Calculated properties

* Ga8SnGeO16 (P-1), (010) in-plane biaxial strain of -2%: PBEsol (remark: doubtful) reciprocal of the direction-averaged inverse hole effective mass 3.046 m_e
* AgCuAu2Sn2 (Cmcm), (001) in-plane biaxial strain of +2.4%: RPBE average volume per atom 21.0 Å3/atom
* RuNiAl2 (P4/mmm), -0.5% uniaxial strain along [100]: PET-OMat-S (machine-learned potential) elastic strain energy 0.210 meV/atom, applied uniaxial stress (σ > 0 for tension) -1.011 GPa
* rutile SnO2 (P42/mnm), -0.75% uniaxial strain along [100]: PBE elastic strain energy 0.164 meV/atom, applied uniaxial stress (σ > 0 for tension) -0.575 GPa
* β-carborundum, (111) in-plane biaxial strain of -0.5%: PBEsol lowest q = 0 optical phonon frequency ν_opt (minus sign if imaginary) 790.2 cm-1
* AuCuMn2As2 (P-4m2): PBE DOS within ~0.2 eV of EF 0.463 states/eV per atom, degree of spin polarisation around EF -2.35 %, largest atomic spin magnetic moment 3.447 μB
* CdSn3Se4 (P4mm): LDA calculated band gap 0.00 eV
* RuRhNi (I4mm): PBEsol enthalpy of formation 0.08 eV/atom
* InGaN2 (R3m), +2.25% biaxial strain parallel to (0001), zero out-of-plane strain: PBEsol ⟨dNN⟩ 2.017 Å, shortest N–X distance (X in the first shell) 1.936 Å, longest N bond length in the first coordination shell 2.188 Å
* CoPd2NiAl4 (I4mm): PBEsol average volume per atom 12.9 Å3/atom
* lead monoselenide (PbSe), 2D form, under an in-plane biaxial strain of -1%: MACE-MPA-0 (machine-learned potential) (remark: without LO-TO splitting) ω_max(Γ) 153 cm-1
* In2SeS (P-3m1): PBE+D3(BJ) calculated Eg^dir 0.563 eV
* HfTi4Se10 (P-3m1), pressure: 4.5 GPa: WC DOS within ~0.4 eV of EF 0.295 states/eV per atom
* cesium trifluorostannate (CsSnF3) (Pm-3m): PET-OMat-S+D3(BJ) (machine-learned potential) average volume per atom 21.7 Å3/atom; vs expt.: CsSnF3 (P21/c): volume = 22.72 Å³/atom (296 K, diffraction)
* CuCaP (P-62m): LDA (remark: doubtful: it includes the strain energy of another functional's geometry) enthalpy of formation -0.81 eV/atom
* AgIn2N (P4/mmm): SevenNet-0 (machine-learned potential) enthalpy of formation 0.69 eV/atom